First-principles data

CuAu-ordered copper aluminum selenide (space group P-4m2)
functional: hybrid DFT (HSE06)
calculated E<sub>g</sub>^dir: 1.90 eV
theoretical density: 4.72 g/cm^3
measured: CuAlSe2 (I-42d): band gap 2.67 eV (295 K); CuAlSe2 (chalcopyrite, I-42d): density 4.69 g/cm³ (298 K)

magnesium carbonate (space group P2<sub>1</sub>3)
functional: hybrid DFT (HSE06)
calculated E<sub>g</sub>^dir: 6.78 eV

thallium mercury sulfide (Tl<sub>2</sub>Hg<sub>3</sub>S<sub>4</sub>) (space group C2/c)
functional: hybrid DFT (HSE06)
calculated E<sub>g</sub>^dir: 2.38 eV

cesium iron oxide (CsFeO<sub>2</sub>) (space group R-3c)
functional: r2SCAN+U
calculated E<sub>g</sub>^dir: 3.79 eV

dimagnesium tricarbide (space group Pnnm)
functional: HSEsol
calculated E<sub>g</sub>^dir: 3.51 eV
theoretical density: 2.28 g/cm^3
decomposition energy (negative if stable): 171 meV per atom
measured: density 2.204 g/cm³ (X-ray)

sodium indium bromide (Na<sub>3</sub>InBr<sub>6</sub>) (space group P-31c)
functional: hybrid DFT (HSE06)
calculated E<sub>g</sub>^dir: 4.12 eV

silver copper iodide (AgCu<sub>2</sub>I<sub>3</sub>) (space group Cmme)
functional: hybrid DFT (HSE06)
calculated E<sub>g</sub>^dir: 2.59 eV

cesium rubidium palladium iodide (Cs<sub>3</sub>RbPdI<sub>2</sub>) (space group R-3m)
functional: DFT (PBE)
calculated E<sub>g</sub>^dir: 1.04 eV

CdGeI4 (space group C2/m)
functional: hybrid DFT (HSE06)
calculated E<sub>g</sub>^dir: 2.90 eV

Sr9P5N12 (space group P-1)
functional: hybrid DFT (HSE06)
calculated E<sub>g</sub>^dir: 2.36 eV
theoretical density: 4.53 g/cm^3
decomposition energy (negative if stable): 29 meV per atom

NaBi<sub>3</sub>O<sub>4</sub>Cl<sub>2</sub> (space group Amm2)
functional: HSE06+D3
calculated E<sub>g</sub>^dir: 3.79 eV
theoretical density: 7.43 g/cm^3
decomposition energy (negative if stable): -20 meV per atom
measured: NaBi3O4Cl2 (alloy, I4/mmm): band gap 3.04 eV (UV-vis diffuse reflectance)

MgGe(BO<sub>3</sub>)<sub>2</sub> (space group R-3)
functional: DFT (r2SCAN)
calculated E<sub>g</sub>^dir: 5.53 eV